LiO2 (Pnnm): theory against experiment

Volume
- lab: 9.61 Å³/atom (diffraction)
- calculated, HSE06: 8.464 Å³/atom
- calculated, HSEsol: 8.107 Å³/atom
- calculated, PBEsol: 8.434 Å³/atom
- calculated, r2SCAN: 8.44 Å³/atom
- calculated, LDA: 7.885 Å³/atom